Formula; Space group; System; measured; Theory; Remark; net magnetization [Bohr magnetons per atom]
Ru2CoAl; P4/mmm, No. 123; -; -; DFT-PBEsol; -; 0.42
Co3AuAl4; P3m1; -; -; r²SCAN+rVV10; -; 0.60
NbRe2Se2Te4; P3m1; -; -; PBEsol+SOC; -; 0.01
RhFe7; Fm-3m, No. 225; -; -; DFT-r2SCAN; -; 2.64
CrS; P63/mmc; -; -; PBEsol+SOC; not the ground state; 1.18
Li3CrH6; C2/m, No. 12; -; -; HSEsol; -; 0.30
MnCo; Pm-3m; +3% uniaxial strain along [001]; -; DFT (LDA); -; 1.95
Co5AlCu; I4mm, No. 107; -; -; DFT-PBEsol; -; 0.94
CoNi2In3; P4/mmm, No. 123; -; -; DFT (LDA); -; 0.09
Ag2ReF6; P-3m1, No. 164; -; -; AM05; -; 0.33
ScCr2AlO6; R3, No. 146; uniaxial [0001] strain of +1.6%, laterally clamped; -; DFT-r2SCAN; -; 0.60
ScCr5N6; C2/m, No. 12; pressure: 4 GPa; -; DFT-r2SCAN; -; 1.22
LiCrO2 (lithium chromium oxide); C2/m, No. 12; -; -; DFT-HSE06; -; 0.00
LiOsAs2O6; R3; -; -; AM05; doubtful: the smearing may have much effect on the result; 0.29
FeCoSi; P63/mmc, No. 194; -; -; LDA (VWN); -; 0.63
MnAl; Pm-3m; spins tetrahedral; -; DFT-r2SCAN; -; 0.00
MnIr3; I4/mmm, No. 139; ↑↑ spin arrangement; -; DFT-PBEsol; -; 0.53
CoPdNi6; P-6m2, No. 187; -; -; optB88-vdW; -; 0.70
FeN (iron mononitride); F-43m, No. 216; in the ZnN lattice; -; DFT-HSE06; -; 0.02
MnGe (manganese monogermanide); Pm-3m, No. 221; in the MnSi lattice; "unstrained MnGe (B20, P213): saturation moment per atom 0.95 μB (in a saturating field, 5 K, approximate; field-induced technical saturation above about 13 T, helimagnet, magnetization curves)"; r²SCAN+SOC; -; 0.41
Rh5Co; P-3m1; +1% biaxial strain in the (0001) plane, other dimensions held; -; rVV10; -; 0.35
ZnCoCr3AlSe8; R3m, No. 160; -; -; DFT-HSE06; not the ground state; 0.86
Cr3WTi2C6; C2/m; -3% uniaxial strain along [010]; -; BEEF-vdW; -; 0.37
H4MnAs3NS6; R3, No. 146; +1.5% (0001) biaxial strain; -; r²SCAN+rVV10; -; 0.33
PuGa; R-3m, No. 166; -; -; WC; not the ground state; 2.09
Ba2CoLiN; P4/mmm; on the lattice of Ba2CoAgN; -; DFT-HSE06; -; 0.05
VAu4; C2/m; +3% biaxial strain in the (100) plane; unstrained VAu4 (I4/m): saturation moment per atom 0.2013 μB (pulsed-field magnetization); DFT-HSE06; -; 0.00
antiperovskite tetracobalt nitride; -; +1.5% (001) biaxial strain; -; AM05; -; 1.24
NaFeH3; P63/mmc; spins up-down-up-down; -; DFT-r2SCAN; -; 0.00
Co21NiPt2; Immm, No. 71; -; -; DFT-PBEsol; -; 1.48
InFeGaF6; C2, No. 5; ↑↑↓↓ spin order; -; WC; -; 0.00
Fe3CoMn2; C2/m, No. 12; -1.6% (001) biaxial strain; -; HSEsol; -; 2.85